Crystal; Space group; System; observed; Theory; Remark; Result
Cu4O3; Fddd, #70; -; Cu4O3 (I41/amd): band gap = 1.5 eV (film, optical absorption); RPBE//rev-vdW-DF2; "open d shells are described poorly without a U; on a k-mesh that can miss the band edges"; computed electronic band gap 0.00 eV
non-crystalline TiO2 with 4.1 surface OH groups per square nanometer; -; "reaction [C4H12NSi]* + Ru(tmm)(CO)3 → [C4H12NSi]Ru(tmm)(CO)2* + CO (Ru(tmm)(CO)3 = tricarbonyl(trimethylenemethane)ruthenium) at a full inhibitor layer of bis(dimethylamino)dimethylsilane (bound by SiMe2(NMe2)2 + H* → SiC4H12N* + C2H7N; 2.0 per nm²), less one molecule per cell,, lateral cell area 1.46 nm², under 10 Pa of gas"; -; transition-state theory on rev-vdW-DF2//r²SCAN+rVV10; "not checked against measurements; an unconfirmed saddle; one patch of a glass that a learned potential made; with estimated vibrations"; "log10(net TOF / s⁻¹) at 150 °C, without competing reactions -20.2; log10(net TOF / s⁻¹) at 250 °C, without competing reactions -16.5; log10(net TOF / s⁻¹) at 350 °C, without competing reactions -14.0"
dissociative ionization of gaseous InCl2(NSi2H6) by electron impact to give InCl2, rearranged NSi2H6⁺ and 2 outgoing electrons; -; -; -; CCSD(T)//ωB97X-D3(BJ); not checked against measurements; thermochemical threshold at 0 K 9.12 eV
a 4-layer stack of InSe in AbbA BaaB AccA CaaC stacking; -; sites lettered from the bottom, anions in capitals; -; LDA; "not checked against measurements; the LDA lacks long-range dispersion"; interlayer binding energy Eb per interface 9.94 meV/Å^2
InGaZnO4 (amorphous, quench rate = 3 K/ps); -; "In atom (neighbours O at 2.04, 2.11, 2.13, 2.15 and 2.18 Å; nearest metal Zn at 2.91 Å; 3.06 Å from the defect) at interstitial H (charge 0; as H on metal; nearest metals Zn at 1.7 Å, Zn at 1.7 Å, Ga at 2.8 Å, In at 3.1 Å and In at 3.2 Å)"; -; HSE06 on r²SCAN geometries; "a learned potential made the glass; the structure isn't a minimum in HSE06; this method's Ga and In couplings were 30 to 70% too small in two measured radicals; the isotropic part lacks core polarization; this form is never the stable one in HSE06"; "isotropic part of the ¹¹⁵In hyperfine tensor -43.6 MHz; ¹¹⁵In hyperfine coupling tensor principal component (smallest in magnitude) -42.6 MHz; principal hyperfine parameter Aii of ¹¹⁵In (second largest in magnitude) -43.1 MHz; largest-magnitude principal value of the ¹¹⁵In hyperfine tensor -45.1 MHz"
gas-phase ligand exchange between SiHCl3 and SiH3N(CH3)2 to form SiHCl2N(CH3)2 and SiH3Cl; -; -; -; PBE0-D3(BJ)//ωB97X-D3(BJ); not checked against measurements; ΔHr(T = 298 K) -25.6 kJ/mol
Si0.5Ge0.5(100)-(2×1) with its dimer atoms each bearing one Cl; -; "etch step (*Si)2GeCl2 + Cl(g) → (*Si)GeCl3 + *Si• (Cl• breaking the Ge-Si back bond, from the Ge side; once the site has reacted with 1 Cl2), site with one Ge atom initially bonded to two Cl (2.14, 2.24 Å) and two Si (2.37, 2.46 Å), 1.22 nm² surface cell"; -; rev-vdW-DF2//r²SCAN+rVV10; "r2SCAN+rVV10 missed its lab check on barriers; includes the strain of a crowded layer; its electronic state is in doubt; one random arrangement of the alloy; semilocal DFT tends to lower or remove radicals' barriers; the etchant has already bound at the start; the path was followed in a higher electronic state; the saddle may be that of another motion"; forward activation energy, relative to the initial state (IS) 0.08 eV
gaseous BiH2⁺; -; singlet, cation of: bismuth dihydride; -; ωB97X-D3(BJ); -; "harmonic frequency ω_1 (of 3 modes, lowest first) 816 cm⁻¹; harmonic frequency ω_2 (of 3 modes, lowest first) 1954 cm⁻¹; harmonic frequency ω_3 (of 3 modes, lowest first) 1960 cm⁻¹"
HfZrO4; Pc; vacancy of Zr, polar orthorhombic phase, Hf and Zr in alternate (001) planes, charge -1, spin 1/2, about C1 symmetry, nucleus: O with 1 O at 1.32 Å, 1 Zr at 2.29 Å and 1 Hf at 2.38 Å, 1.32 Å from the atom with the most spin; -; HSE06; the state is in doubt; "¹⁷O principal hyperfine coupling constant (smallest in magnitude) 19.6 MHz; ¹⁷O A-tensor eigenvalue of intermediate magnitude 24.3 MHz; largest-magnitude principal value of the ¹⁷O hyperfine tensor -160 MHz; core contribution to the ¹⁷O Fermi contact term 48.6 MHz"
ZnS; F-43m, #216; γ-line for a rigid shift of 1/2[1-10] on the (111) plane, shuffle set, 3% compressive strain normal to the slip plane, including work against the constant normal stress; -; LDA on r²SCAN geometries; not checked against measurements; unstable stacking fault energy γ_usf with relaxation only normal to the slip plane 986 mJ/m²
clean W(110); -; "C atom (in C6H18N3Ti; bonded to 3 H and N; one of 6 alike) of the adsorbed product of the step Ti(NMe2)4 → Ti(NMe2)3* + NMe2*, at a coverage of 0.88/nm²"; -; PBEsol ΔSCF on r²SCAN+rVV10 geometries; "its lab check passed, but had no case like this; the product may have lower forms"; BE(C 1s) relative to the Fermi edge with single-line experimental calibration 285.21 eV
TiN(111)/o-Hf0.5Zr0.5O2/TiN(111) capacitor with 5.6 excess O atoms/nm²; -; "Ti atom (bonded to 3 N at 2.08 to 2.23 Å, 1 C at 2.09 Å and 2 O at 2.18 to 2.19 Å; bonded to the added C; in the electrode's outer plane that the polarization points away from) at C on O's site (1.4 Å outside the electrode's outer plane that the polarization points away from) in a stack"; -; PBEsol ΔSCF on r²SCAN geometries; "atoms' shifts narrowly missed their lab check; one small model of the interface; the oxide has a head-to-head domain wall"; "Ti 2p core-level shift relative to the same atom in the defect-free structure -0.07 eV; Ti 2p ΔBE, initial-state part (with defect minus without, same atom) -0.25 eV; core-hole screening contribution to the Ti 2p shift with respect to the same atom in the absence of the defect 0.18 eV"
ZrO2 in the tetragonal P42/nmc structure with Ag replacing 6.25% of the cations, charge-balanced by vacancies on 4.69% of the O sites; -; stress-free, Zr30Ag2O61 SQS supercell, one configuration; -; r²SCAN+rVV10; -; "mean Bader net atomic charge on silver 0.66 e; mean Bader net atomic charge on zirconium 2.69 e; mean Bader net atomic charge on oxygen -1.34 e"
amorphous In-Zn-O with In:Zn = 1:3; -; "In atom (with a share of the trapped electrons; neighbours O at 2.13, 2.25, 2.25 and 2.27 Å; nearest metal Zn at 2.70 Å; 4.24 Å from the defect) at interstitial H (charge -1; as a hydroxyl; nearest metals Zn at 2.2 Å, Zn at 2.3 Å, In at 2.5 Å, In at 2.6 Å and In at 2.6 Å)"; -; r²SCAN ΔSCF; "not checked against measurements; a learned potential made the glass; it may ionize in a larger cell; metals trap two of the electrons, and in HSE06 such forms are almost never as stable as charge +1; includes a lasting rearrangement of the glass; without the cell's charged background, about 0.2 eV higher per unit of positive charge"; indium 3d core-level binding energy minus its mean value in the film without defects -0.25 eV
Heusler LiAg2In; Fm-3m, #225; at the r2SCAN equilibrium geometry; -; LAK + Boltzmann transport with a constant relaxation time; the same calculation in r2SCAN missed its lab check on Hall coefficients for a constant mean free path; ordinary Hall effect (OHE) coefficient at 295 K (weak field, negative for electrons) 0.591 ×10⁻¹⁰ m³/C
Mo(111) with adsorbed SiI2; -; -; -; optB88-vdW//rev-vdW-DF2; the same calculation in rev-vdW-DF2 missed its lab check; "Ead (negative = bound) -4.07 eV; energy of formation from HI(g), SiH4(g) and H2(g) -4.20 eV"
Pca2₁ ZrO2 with 3.12% Co on cation sites, compensated by vacancies on 1.56% of O sites; -; zero stress, one Zr31CoO63 SQS supercell, best unconstrained minimum-energy path found for switching 32 f.u.; -; r²SCAN; not checked against measurements; energy barrier for polarization reversal 28.9 meV per formula unit
the reactant complex of the gas-phase oxidative addition IrCl(CO)2 + SiH2Cl2 → IrH(SiHCl2)Cl(CO)2; -; singlet; -; PW6B95-D3(BJ)//ωB97X-D3(BJ); not checked against measurements; enthalpy relative to the separated reactants at 298 K -66.6 kJ/mol
amorphous In-Ga-Zn oxide (In:Ga:Zn = 3:1:2); -; "In atom (bonded to 6 O; 2.92 Å from the defect) at interstitial H (charge +1; as a hydroxyl; nearest metals Zn at 2.5 Å, Ga at 2.5 Å, In at 2.6 Å, In at 2.8 Å and In at 2.9 Å)"; -; LAK on r²SCAN geometries; "such values missed their lab check, which had only other elements; a learned potential made the glass; the sign means little, as η is near 1"; quadrupole coupling constant C_Q of ¹¹⁵In 157 MHz
4H-SiC; -; Ni_Si defect, 4H polytype, charge 0, spin 1, on the hexagonal site of Si, about Cs symmetry, nucleus: Ni with 4 C at 1.95 to 1.97 Å, part of the defect and with the most spin; -; DD-PBE0 on HSE06 geometries; "transition-metal guests' couplings missed their lab check; the orbital term is left out, and may be large"; ⁶¹Ni anisotropic hyperfine interaction constant b (A∥ = a + 2b) -21.0 MHz
reaction SiCl* + H* → HCl* + Si* on Mo/Si-terminated tetragonal MoSi2(110); -; -; -; rev-vdW-DF2; not checked against measurements; ΔE of reaction with adsorbates at infinite separation 0.75 eV
SrCp2 adsorbed on bare Cu(111); -; adsorbed as the whole molecule, 1.14 per square nanometre; -; vdW-DF2; -; closest bonding distance of adsorbate Sr to surface Cu 3.32 angstrom
gaseous Cu(OtBu)⁺; -; doublet, cation of: (tert-butoxo)copper; -; ωB97X-D3(BJ); -; "stockholder (Hirshfeld) charge on Cu 0.69 e; Hirshfeld charge on the tert-butoxide ligand 0.31 e; Hirshfeld ρs(Cu) 0.07; Hirshfeld spin density on the OtBu ligand 0.92"
gas-phase negative ion formation via e⁻ + GeF(NH2)2 → Ge(NH2)2 + F⁻; -; -; -; B2GP-PLYP-D3(BJ)//ωB97X-D3(BJ); not checked against measurements; thermochemical threshold at 0 K -0.09 eV
bixbyite In2O3; -; Mg_In–V_O center, charge +2, spin 1/2, on the In site with 6 O at a mean 2.19 Å, about C1 symmetry, nucleus: O with 1 Mg at 2.03 Å and 2 In at 2.26 to 2.27 Å, with the most spin; -; PBEsol on HSE06 geometries; -; "isotropic ¹⁷O hyperfine constant A_iso -29.5 MHz; ¹⁷O anisotropic HFCC A_aniso (A∥ = A_iso + 2A_aniso) -71.1 MHz; ¹⁷O NQCC -7.03 MHz; Voronoi spin population of the atom 0.478 electrons"
amorphous multicomponent oxide with In, Ga and Zn cations in a mole ratio of 3:1:1; -; "O atom (of a hydroxyl; neighbours Zn at 2.12 Å (which has 4 O), In at 2.22 Å (6 O), In at 2.23 Å (5 O); H at 0.975 Å; 0.97 Å from the defect) at interstitial H (charge +1; as a hydroxyl; nearest metals In at 2.5 Å, Zn at 2.6 Å, In at 2.8 Å, In at 2.8 Å and Zn at 2.8 Å)"; -; LAK with a full core hole on r²SCAN geometries; "such values missed their lab check; a learned potential made the glass; includes a lasting rearrangement of the glass"; "oxygen K-edge absorption threshold shift ΔE relative to the same atom in the absence of the defect 2.41 eV; ΔE_centroid (O K-edge XAS, relative to the same atom without the defect) 1.06 eV"
gas-phase ion-pair formation e⁻ + Ta(NtBu)(NH2) → Ta(NtBu)⁺ + NH2⁻ + e⁻; -; -; -; r²SCAN-D4//ωB97X-D3(BJ); "not checked against measurements; a ground state's spin is unsure"; thermochemical threshold at 0 K 10.26 eV
H–Sc pair (neutral atoms, isolated); -; most stable electronic state found, E = 0 for the dissociated atoms; -; scalar-relativistic ωB97M-V; not checked against measurements; "interaction energy at a separation of 1.2 Å 0.590 eV; interaction energy at a separation of 1.3 Å -0.622 eV; interaction energy at a separation of 1.4 Å -1.427 eV"
amorphous SiO2 after drying, with 1.4 free OH/nm² and exposed, strained Si centers; -; "F atom (in F2Hf; bonded to Hf; one of 2 alike) of reacted HfF4 (split into F2Hf (on O) and 2 × F (on Si)), at a coverage of 0.69/nm²"; -; PBEsol ΔSCF on r²SCAN+rVV10 geometries; "not checked against measurements; one small patch, and a learned potential made the glass; the surface is metastable, as it has a lower form; other products may be lower"; F 1s BE shift (reference: F attached to Hf in HfF4 vapor) -1.70 eV
CdS; P63mc, #186; IDB* configuration of the (10-10) inversion domain boundary, normal strain of −3% across the plane (negative = compressive), σ⊥ held at the resulting value and its work included; -; r²SCAN; not checked against measurements; planar fault energy 130 mJ/m²
gaseous TiMe3; -; name: trimethyltitanium; -; CCSD(T)//ωB97X-D3(BJ); "not checked against measurements; spin-contaminated"; VEA 0.34 eV
gas-phase protolysis Ru(C2H5)Cp(CO)2 + H2O2 → Ru(OOH)Cp(CO)2 + C2H6; -; -; -; PW6B95-D3(BJ)//ωB97X-D3(BJ); the same calculation in ωB97M-V missed its lab check on activation energies; activation enthalpy ΔH‡ at 298 K for the singlet pathway from isolated reactants 190.2 kJ/mol